First-principles data

Ba4Sr3MgGe4 [Pm] by r2SCAN meta-GGA => direction-averaged hole mass mh (harmonic mean) 1.075 m_0
La2Pt4InSn3 [P-4m2] by PET-MAD-S 1.6 (machine-learned potential) => lowest optical phonon frequency at Γ (imaginary shown as negative) -44.87 1/cm
TiNi2In [P4/mmm] by DFT (PBEsol) => ΔEf -0.36 eV/atom; vs experimental value: TiNi2In (Fm-3m): formation enthalpy = -114 kJ/mol (by high-temperature direct reaction calorimetry)
WReS4 [P-6m2] by rev-vdW-DF2 => ΔEf -0.67 eV/atom
Pd7Cu [Fm-3m] by DFT-LDA => cell volume per atom 13.8 Å³ per atom
LaFI2 [P63/mmc] by r2SCAN+D3(BJ) => cell volume per atom 31.2 Å³ per atom
aluminium nitride [P63/mmc] by HSE06@PBE => calculated minimum direct band gap 3.897 eV; vs experimental value: AlN (F-43m): smallest direct gap = 5.93 eV (film, spectroscopic ellipsometry)
Pb2HfSnO6 [P4/mmm] by MACE-MPA-0 (machine-learned potential) => lowest optical phonon frequency at Γ (imaginary shown as negative) -110.9 1/cm
Sn13C [I-4m2] by r2SCAN meta-GGA => mass per unit volume 5.731 g/cm^3, nearest-neighbor distance averaged over all atoms 2.731 Å, cell length a 4.486 Å, cell length c 44.79 Å, avg. NN distance at the Sn site (4 neighbors) 2.786 Å
C6Cl3F3 [C2/c] by r2SCAN+D3(BJ) (remark: doubtful) => direction-averaged hole mass mh (harmonic mean) 5.659 m_0
MgCu2SiSSe3 [Cm], -0.8% (001) biaxial strain by r2SCAN meta-GGA => direction-averaged hole mass mh (harmonic mean) 0.517 m_0, elastic strain energy 0.697 meV atom⁻¹, mean in-plane stress σ∥ (positive = tensile) -0.674 GPa
Cs2LuScS4 [R-3m] by DFT (PBEsol) => electron effective mass m* 0.51 m_0